Simulation summary

Calculations on ordered In0.3Ga0.1Al0.6As0.6Sb0.4 (C2, #5) (-1% strain applied along the [100] axis) with PET-OMAD-S (machine-learned potential) yield a volume per atom of 26.8 Å³ per atom.

With DFT (r2SCAN), we obtain for ClF6K (R-3m, #166) (+1.6% (11-20) biaxial strain) a volume per atom of 15.2 Å³ per atom.

Calculations on Ba2LaO6Ta (C2/m, #12) with MACE-MPA-0+D3(BJ) (machine-learned potential) yield a volume per atom of 16.3 Å³ per atom.

Calculations on In2Nb3Zn (P4/mmm, #123) (under 12 GPa) with DFT (r2SCAN) yield a volume per atom of 17.0 Å³ per atom.

With SevenNet-0 (machine-learned potential), we obtain for NaMoW2Se3 (P21/m) a volume per atom of 21.5 Å³ per atom.

With SevenNet-l3i5 (machine-learned potential), we obtain for Ni6TiZn (P-6m2, #187) a volume per atom of 11.5 Å³ per atom.

With MACE-MPA-0 (machine-learned potential), we obtain for Cu2HgSnSe4 (Pmm2) a volume per atom of 25.7 Å³ per atom. As measured, Cu2HgSnSe4 (I-42m) has a volume of 24.25 Å³/atom (diffraction).

Calculations on BiCsSr (P4/nmm, #129) (under 3 GPa) with DFT (LDA) yield a volume per atom of 40.2 Å³ per atom.

With DFT (PBEsol), we obtain for ordered AgIn0.5Ga0.5Se0.5Te1.5 (P1, #1) (P1-type order, 50% pairs of dissimilar atoms) a volume per atom of 30.0 Å³ per atom.

Calculations on ordered CdS0.8Se0.2 (R3m, #160) with DFT (PBEsol) yield a volume per atom of 25.5 Å³ per atom.

Calculations on Mo2Pt2Ta3Ti (I4mm, #107) with hybrid DFT (HSE06) yield a volume per atom of 16.3 Å³ per atom.

Calculations on B6Ru12Y (R-3m, #166) with hybrid DFT (HSE06) yield a volume per atom of 12.1 Å³ per atom.

Calculations on BeSe2TeZn2 (P3m1, #156) with hybrid DFT (HSE06) yield a volume per atom of 22.9 Å³ per atom.

Calculations on AgInSe3Zn (Cm, #8) with DFT (PBEsol) yield a volume per atom of 25.6 Å³ per atom.

With GFN1-xTB (tight binding), we obtain for PdPt7 (Fm-3m, #225) a volume per atom of 17.1 Å³ per atom.

Calculations on La4PTe3 (Cmmm, #65) with HSE12s yield a volume per atom of 32.3 Å³ per atom.

Calculations on ordered W0.5Mo0.5S3 (P3m1, #156) with DFT (r2SCAN) yield a volume per atom of 27.5 Å³ per atom.

With PET-OMat-S (machine-learned potential), we obtain for Pd2SnU2 (P4/mbm, #127) a volume per atom of 22.3 Å³ per atom.

Calculations on ScRuZn5 (P4/mmm) (+1.2% biaxial strain in the (001) plane) with r2SCAN+D3(BJ)-ATM yield a volume per atom of 16.5 Å³ per atom.

Calculations on alpha-CF4 (C2/c, #15) (under 2 GPa) with DFT (LDA) yield a volume per atom of 10.1 Å³ per atom. Experiment gives CF4 (C2/c) at ambient pressure a volume of 13.28 Å³/atom (diffraction).

Calculations on LaZn4Ga2 (Cmmm) (at 10 GPa) with DFT (PBEsol) yield a volume per atom of 15.9 Å³ per atom.

Calculations on Cd3GaIn4Zr8 (I4/mmm, #139) (-1% strain applied along the [001] axis) with DFT (PBEsol) yield a volume per atom of 20.6 Å³ per atom.

With MEAM (force field), we obtain for CoCu2 (P-3m1, #164) a volume per atom of 11.7 Å³ per atom.

With DFT (PBEsol), we obtain for AgCo3NbNi (R3m, #160) a volume per atom of 12.2 Å³ per atom.

Calculations on CHf2Mg2 (R-3m, #166) with DFT (LDA) yield a volume per atom of 18.9 Å³ per atom.

Calculations on Hf4Al3 (P6/mmm) (+4.5% biaxial strain in the (0001) plane) with PET-OMat-S (machine-learned potential) yield a volume per atom of 20.3 Å³ per atom.

With DFT (PBEsol), we obtain for ordered Hg0.5Zn0.5PbSe0.5Te1.5 (Pmm2, #25) a volume per atom of 36.4 Å³ per atom.

With HSE06+D3, we obtain for C28H10F8Se4 (P21/c, #14) a volume per atom of 12.1 Å³ per atom.

With r2SCAN+rVV10, we obtain for Ni4Sc3Zn2 (C2/m, #12) a volume per atom of 14.5 Å³ per atom.

Calculations on V5C4N (R-3m) with hybrid DFT (HSE06) yield a volume per atom of 8.6 Å³ per atom.

Calculations on ordered PbGe0.75Sn0.25 (Cmm2, #35) (+2% (100) biaxial strain) with DFT (PBEsol) yield a volume per atom of 33.2 Å³ per atom.

Calculations on AsBaNa6 (R-3m, #166) with WC yield a volume per atom of 33.4 Å³ per atom.